Nb2CAs MAX phase (P63/mmc) by HSE06 hybrid DFT => elastic constant C33 402 GPa, elastic constant C44 188 GPa, elastic constant C66 130 GPa
B1 PbTe, r2SCAN+rVV10 optimized structure by G0W0 from r2SCAN => calculated E_gap 1.24 eV [experimental value: band gap = 0.29 eV (NaCl type, at L)]
TbB2 (P6/mmm) by HSE06 hybrid DFT => cell volume per atom 12.2 A^3/atom [experimental value: volume = 12.20 Å³/atom (diffraction)]
tetragonal BiOI (P4/nmm) by r2SCAN0 => a-axis lattice constant 3.976 angstrom, unit-cell edge length c 9.589 angstrom [experimental value: a = 3.999, c = 9.167 Å (powder XRD)]
scheelite-type BaWO4 (I41/a) by vdW-DF3-opt2 => heat of formation -2.84 eV atom⁻¹ [experimental value: formation enthalpy = -407.7 kcal/mol (298 K)]
CsCl-type CsI (Pm-3m) by revPBE => transverse optical phonon frequency at the Γ point 33.3 1/cm [experimental value: zone-centre TO phonon = 64.2 cm⁻¹ (CsCl type, infrared absorption)]
NaSb (P21/c), r2SCAN+rVV10 optimized structure by DD-RSH-CAM with spin-orbit coupling => calculated minimum direct band gap 1.15 eV [experimental value: band gap = 0.82 eV]
wulfenite (PbMoO4) (I41/a) by HSE06+D3 (remark: D3 may have made this false; the highest polar mode's) => transverse optical phonon frequency at the Γ point 790 1/cm
Na2SO3 (P-3) by RPBE => cell volume per atom 14.8 A^3/atom [experimental value: volume = 13.10 Å³/atom (diffraction)]
alpha-MnSO4 by revPBE+D3 (remark: D3 may have made this false) => cell volume per atom 12.1 A^3/atom [experimental value: volume = 12.09 Å³/atom (diffraction)]
zinc blende GaAs (F-43m) by PBE+D3 => elastic constant C33 107 GPa, elastic constant C44 54.7 GPa, elastic constant C66 54.7 GPa [experimental value: C44 = 59.8 GPa (300 K)]
orthorhombic YbFeO3 by r2SCAN+U, corrected for spin-orbit coupling => heat of formation -2.66 eV atom⁻¹
TiOCl (Pmmn) by r2SCAN meta-GGA => local spin moment on Ti 0.65 μB
CeMoO4Cl (Pc), at the r2SCAN+U geometry by mTASK => calculated minimum direct band gap 0.64 eV
gillespite (BaFeSi4O10) by BLYP => incompressibility 78 GPa [experimental value: bulk modulus = 62 GPa (gillespite I (tetragonal), single crystal, isothermal, static compression)]
HoVO4 (I41/amd) by B3LYP (remark: 4f levels left out) => calculated E_gap 4.78 eV [experimental value: band gap = 3.79 eV (optical absorption)]
ferrosilite (FeSiO3) (Pbca) by r2SCAN+U, Reuss's bound at 300 K => incompressibility 81 GPa [experimental value: bulk modulus = 101 GPa (295 K, Voigt-Reuss-Hill average of measured elastic constants)]
CsTmZnTe3 (Cmcm) by r2SCAN+D3 (remark: 4f levels left out) => calculated minimum direct band gap 1.75 eV
alpha-GeSe (Pnma) by B3LYP (remark: it relaxed far from the starting structure) => a-axis lattice constant 12.608 angstrom, b-axis length 3.839 angstrom, unit-cell edge length c 5.010 angstrom [experimental value: a = 10.82, c = 4.403 Å (orthorhombic black-phosphorus-like, Pnma setting, X-ray diffraction, on the paper's own axes)]
K2Mg(CO3)2 (R-3m) by r2SCAN+D3 => incompressibility 68 GPa [experimental value: bulk modulus = 57 GPa (single crystal, synchrotron single-crystal XRD in a diamond-anvil cell)]
Pd (Fm-3m) by revTPSS => cell volume per atom 14.6 A^3/atom [experimental value: volume = 14.71 Å³/atom (diffraction)]
antifluorite K2O (Fm-3m) by optB86b-vdW => cell volume per atom 21.5 A^3/atom [experimental value: volume = 22.22 Å³/atom (diffraction)]
brucite Mg(OH)2 (P-3m1) by RPBE (remark: it relaxed far from the starting structure) => isotropic modulus of rigidity 12.9 GPa, isotropic Young's modulus 31.0 GPa, ν (polycrystalline) 0.197, elastic constant C11 111 GPa, elastic constant C12 30.5 GPa, elastic constant C13 1.0 GPa [experimental value: shear modulus = 33.4 GPa (Brillouin elastic constants), C11 = 156.7 GPa (brucite, trigonal, single crystal, 300 K, Brillouin scattering), C12 = 44.4 GPa (brucite (CdI2-type, trigonal), single crystal, 300 K, Brillouin spectroscopy), C13 = 12 GPa (brucite, trigonal, single crystal, 300 K, Brillouin scattering)]
hercynite (FeAl2O4) by r2SCAN meta-GGA => isotropic modulus of rigidity 84.5 GPa, isotropic Young's modulus 223 GPa, ν (polycrystalline) 0.323, elastic constant C11 280 GPa, elastic constant C12 175 GPa, elastic constant C13 175 GPa [experimental value: shear modulus = 84.5 GPa (hercynite, spinel, single crystal, 298 K), Poisson's ratio = 0.324 (spinel, 298 K, Hill average from single-crystal constants, ultrasonic pulse), C11 = 266 GPa (hercynite, spinel, single crystal, 298 K), C12 = 182.5 GPa (hercynite, spinel, single crystal, 298 K)]